DFT results

TlCaCl3 (space group Pm-3m) by LDA => shear modulus (Hill average) 13.71 GPa, Young's modulus (Hill average) 36.40 GPa, elastic constant C11 81.46 GPa, elastic constant C12 11.95 GPa, elastic constant C44 6.49 GPa
BaPbZr2O6 (space group Amm2) by PBEsol => electron effective mass 0.65 electron masses
V2N (space group P42/mnm) by GFN1-xTB (tight binding) => lowest optical phonon at the zone centre (negative if imaginary) -139.4 cm⁻¹
InF3 (space group Pm-3m) by BLYP => theoretical smallest direct gap 3.531 eV; vs lab value: InF3 (R-3c): band gap 8.2 eV
Sn6PAs3 (space group R-3m) by PBEsol => volume 29 Å³ per atom
Ba2NiSi2O7 (space group P21212) by PBE+U => largest spin moment on one atom 1.810 μB
GeSiO4 (space group P21/c) by PBEsol => volume 8 Å³ per atom
CdZnTe2 (space group P-4m2), -1.5% uniaxial strain along [100] by r2SCAN => theoretical smallest direct gap 1.330 eV
InGaB2N4 (space group P3m1) by PBE (remark: doubtful: the cell is unstable against strain in DFT) => elastic constant C11 205.0 GPa, elastic constant C12 212.2 GPa, elastic constant C13 98.50 GPa, elastic constant C33 588.4 GPa, elastic constant C44 76.36 GPa
In5P2As3 (space group C2) by PET-OMat-S+D3(BJ) (machine-learned potential) (remark: without LO-TO splitting) => highest zone-center phonon 316 cm⁻¹
InAlO3 (space group R32), on the lattice of GaAlO3 by PBEsol => mean distance to the nearest neighbour 1.874 Å, mean distance from the In site to its 6 nearest neighbours 2.079 Å
TiSnS3Se (space group P3m1) by PET-OMat-S+D3(BJ) (machine-learned potential) => elastic constant C44 7.67 GPa
Ni2GeSi (space group Pmn21), +3% biaxial strain in the (001) plane by SevenNet-l3i5 (machine-learned potential) => volume 13 Å³ per atom
CuCo2O4 (space group R3m) by PBEsol => density of states within about 0.4 eV of the Fermi level 0.641 states/eV per atom, spin polarisation near the Fermi level -5.69 %, largest spin moment on one atom 2.281 μB
SnSe2, atomically thin sheet, on the lattice of SnS2 by r2SCAN => mean distance to the nearest neighbour 2.670 Å, height between the outermost atoms 3.250 Å, mean distance from the Se site to its 3 nearest neighbours 2.670 Å
MnCoPtNi5 (space group Pmmm), -0.5% biaxial strain in the (001) plane by PBE => longest distance from Ni to its first shell of neighbours 2.606 Å, strain normal to the (001) plane 0.364 %
InScN2 (space group C2/m) by PET-MAD-S 1.6+D3(BJ) (machine-learned potential) => shear modulus (Hill average) 123.3 GPa, Young's modulus (Hill average) 306.7 GPa
BaCdAsF (space group P4/nmm) by PBEsol => volume 23 Å³ per atom
Cd3Hg2Se5 (space group I-4m2), -3.6% biaxial strain in the (110) plane, other dimensions held by Stillinger-Weber (force field) => energy relative to the unstrained cell 28.55 meV/atom, mean in-plane stress, positive in tension -4.873 GPa
4H-SiC, at 4 GPa by RPBE => volume 11 Å³ per atom; vs lab value: SiC (R3m) at ambient pressure: volume 10.33 Å³/atom (diffraction)
HfWO5 (space group Amm2) by MACE-MPA-0 (machine-learned potential) (remark: without LO-TO splitting) => highest zone-center phonon 833 cm⁻¹
BiNbSe4 (space group Cm) by PET-OMat-S (machine-learned potential) => bulk modulus 14 GPa
Sb2Te3 (space group C2/m) by r2SCANh => theoretical band gap 0.7 eV; vs lab value: Sb2Te3 (rhombohedral, R-3m): band gap 0.3 eV
TiTaC2 (space group P4/mmm) by LDA+SOC => density of states within about 0.2 eV of the Fermi level 0.308 states/eV per atom, mean Fermi velocity 6.608 10⁵ m/s